[r2SCAN+rVV10] chalcopyrite CuGaS2: static dielectric constant = 9.7; vs expt.: static permittivity = 8.5 (5 K, analysis of the exciton absorption edge)
[DFT (LDA)] CsAlCl4 [I41/a]: TD-DFT optical penetration depth δp at λ = 30.4 nm = 216.6 nm, TD-DFT optical penetration depth δp at λ = 58.4 nm = 13.1 nm, reflectivity at 30.4 nm (TDDFT) = 0.27 %, reflectivity at 58.4 nm (TDDFT) = 7.3 %, ratio of the absorption depth at 30.4 nm to that at 58.4 nm = 16.6